HISS predicts that rock salt indium(III) arsenide (-4.5% uniaxial deformation along [110]) has a cell volume per atom of 22.1 Å3/atom. As measured, unstrained InAs (F-43m) has a volume of 27.79 Å³/atom (diffraction).
rMS-RPBEl predicts that Ba₂AlNbO₆ (barium aluminum niobate) [No. 225] has a cell volume per atom of 12.9 Å3/atom.
rev-vdW-DF2 gives Hf₂WPd [No. 123] (+3% uniaxial deformation along [110]) a cell volume per atom of 18.3 Å3/atom.
PET-OMat-S (machine-learned potential) predicts that CdZnPb2As4 [I-4] has a cell volume per atom of 29.4 Å3/atom.
vdW-DF-C09 gives SO2 [P21] (at 3 GPa) a cell volume per atom of 13.1 Å3/atom. When SO2 (Aea2) at ambient pressure is measured, the volume is 18.45 Å³/atom (143 K, diffraction).
TM predicts that Pt₂AgAu₅ [No. 139] has a cell volume per atom of 16.5 Å3/atom.
r²SCAN gives Li₃Lu₂ScPt₃Ge₃ [No. 44] a cell volume per atom of 16.1 Å3/atom.
PBEsol predicts that Cs₂NaAlCl₆ [No. 225] has a cell volume per atom of 26.6 Å3/atom.
r²SCAN predicts that KYS₂ [No. 166] ((112̄0)-plane biaxial strain: +2%) has a cell volume per atom of 26.7 Å3/atom. When unstrained KYS2 (R-3m) is measured, the volume is 25.54 Å³/atom (293 K, diffraction).
PBEsol predicts that KHgBiF₆ [No. 174] has a cell volume per atom of 14.1 Å3/atom.
r2SCAN+rVV10 gives NiCu₂Sn₄ [No. 12] (-1% uniaxial deformation along [001]) a cell volume per atom of 18.6 Å3/atom.
PET-OMat-S+D3(BJ) (machine-learned potential) predicts that stannite-type Cu₂CdGeTe₄ has a cell volume per atom of 28.2 Å3/atom.
optB88-vdW gives wurtzite zinc(II) selenide a cell volume per atom of 24.1 Å3/atom. Measurements on it find a volume of 22.39 Å³/atom (diffraction).
PBEsol predicts that HfNbNi [P4/nmm] has a cell volume per atom of 16.3 Å3/atom.
HSE06 predicts that AuScTe₂ [No. 122] has a cell volume per atom of 33.2 Å3/atom.
r²SCAN gives AgPtCu [No. 129] a cell volume per atom of 14.6 Å3/atom.